First-principles data

CsVOF4 in P21/c by HSE06 -> calculated band gap 5.43 eV
triclinic Ga(NH<sub>3</sub>)F<sub>2</sub> in No. 1 by r2SCAN+D4 -> calculated band gap 4.28 eV
Cs3Ca2Br7 in I4/mmm by HSE06 -> calculated band gap 5.63 eV
cubic Ti<sub>2</sub>ReIr in No. 225 by r2SCAN -> calculated band gap 0.00 eV
tetragonal RaBe<sub>2</sub>N<sub>2</sub> in No. 140 by r2SCAN -> calculated band gap 1.17 eV
orthorhombic MgMnSeS in No. 33 by HSE06 -> calculated band gap 3.69 eV
rhombohedral K<sub>4</sub>PtTe<sub>2</sub> in No. 166 by HSE06 -> calculated band gap 2.26 eV
hexagonal LiRaF<sub>3</sub> in No. 194 by HSE06 -> calculated band gap 9.36 eV
La2Cu2Pb in P4/mbm by r2SCAN -> calculated band gap 0.00 eV
monoclinic Li<sub>2</sub>ZnF<sub>4</sub> in No. 12 by r2SCAN -> calculated band gap 5.84 eV
rhombohedral CsSiBr<sub>3</sub> in No. 160 by HSE06 -> calculated band gap 1.56 eV
trigonal Zr<sub>4</sub>BSe<sub>3</sub> in No. 164 by r2SCAN -> calculated band gap 0.00 eV
O3-lithium chromium oxide by HSE06 -> calculated band gap 5.01 eV
hexagonal Zr<sub>6</sub>OsPb<sub>2</sub> in No. 189 by r2SCAN -> calculated band gap 0.00 eV
Ba3Zr2Se3S4 in I4/mmm by HSE06 -> calculated band gap 1.11 eV
demicheleite-(Br) (bismuth sulfobromide) in No. 62 by vdW-DF-cx -> calculated band gap 1.87 eV [experiment: band gap = 1.95 eV (experimental value quoted from Springer Materials)]
antifluorite Li2Se in Fm-3m by HSE06 -> calculated band gap 3.81 eV
HBO2 in R3 by HSE06 -> calculated band gap 8.39 eV
tetragonal YPd<sub>7</sub>As<sub>2</sub> in No. 139 by r2SCAN -> calculated band gap 0.00 eV
monoclinic Na<sub>3</sub>LuTiO<sub>5</sub> in No. 12 by HSE06 -> calculated band gap 4.64 eV
beta-cadmium hydroxide by r2SCAN -> calculated band gap 2.30 eV [experiment: Cd(OH)2 (P-3m1): band gap = 4.45 eV (nanostructure, 40 nm, optical absorption)]
BaSn(PO4)2 in C2/m by HSE06 -> calculated band gap 6.02 eV [experiment: optical gap = 3.65 eV (UV absorption edge, UV-Vis absorption)]
tetragonal RaZnSbP in No. 129 by r2SCAN+rVV10 -> calculated band gap 0.00 eV
monoclinic Ca<sub>2</sub>WO<sub>5</sub> in No. 14 by HSE06 -> calculated band gap 4.89 eV